DFT results

Formula; Space group; Case; measured; Method; Result
rhombohedral HfZrC2; No. 166; -; -; DFT-PBEsol; "cell length a 3.280 Å; c-axis lattice parameter 32.14 Å; calculated density 9.777 g/cm3; nearest-neighbor distance averaged over all atoms 2.315 Å; shortest Zr–neighbor distance in the first coordination shell 2.328 Å; largest Zr–ligand distance in the first coordination shell 2.331 Å"
rhombohedral AgAuCd2Bi2; No. 160; +0.5% biaxial strain parallel to (0001); -; DFT-PBE; "cell length a 4.855 Å; c-axis lattice parameter 23.42 Å; calculated density 9.873 g/cm3; nearest-neighbor distance averaged over all atoms 2.948 Å; shortest Au–neighbor distance in the first coordination shell 2.944 Å; largest Au–ligand distance in the first coordination shell 2.964 Å"
orthorhombic WHfSi2O8; No. 44; -; -; DFT-r2SCAN; "cell length a 6.223 Å; unit-cell parameter b 6.243 Å; c-axis lattice parameter 6.033 Å; calculated density 7.743 g/cm3; nearest-neighbor distance averaged over all atoms 1.797 Å; shortest Hf–neighbor distance in the first coordination shell 1.981 Å"
monoclinic GaAlN2; No. 8; -; -; DFT-PBEsol; "cell length a 11.55 Å; unit-cell parameter b 3.148 Å; c-axis lattice parameter 5.444 Å; calculated density 4.745 g/cm3; nearest-neighbor distance averaged over all atoms 1.905 Å; angle between the a and c axes of the conventional cell 118.1 degrees"
willemite-II trisilicon tetranitride; -; under an applied pressure of 15 GPa; Si3N4 (phase not stated) at ambient pressure: density = 3.1 g/cm³ (bulk); DFT-r2SCAN; "cell length a 6.335 Å; calculated density 3.665 g/cm3; nearest-neighbor distance averaged over all atoms 1.716 Å"
Fe2NiSi; F-43m; -; a = 5.671 Å (inverse Heusler, Hg2CuTi type, XRD refinement); DFT-PBEsol; "cell length a 5.565 Å; calculated density 7.651 g/cm3; nearest-neighbor distance averaged over all atoms 2.410 Å; shortest Fe–neighbor distance in the first coordination shell 2.410 Å; largest Fe–ligand distance in the first coordination shell 2.410 Å"
monoclinic FeCo2NiB2; No. 8; -; -; DFT-PBEsol; "cell length a 6.928 Å; unit-cell parameter b 4.173 Å; c-axis lattice parameter 4.938 Å; calculated density 8.287 g/cm3; nearest-neighbor distance averaged over all atoms 2.101 Å; angle between the a and c axes of the conventional cell 134.5 degrees"
monoclinic Ti3VSi4; No. 6; under an applied pressure of 5 GPa; -; DFT-PBEsol; "cell length a 4.875 Å; unit-cell parameter b 3.584 Å; c-axis lattice parameter 6.263 Å; calculated density 4.657 g/cm3; nearest-neighbor distance averaged over all atoms 2.427 Å; shortest Ti–neighbor distance in the first coordination shell 2.479 Å"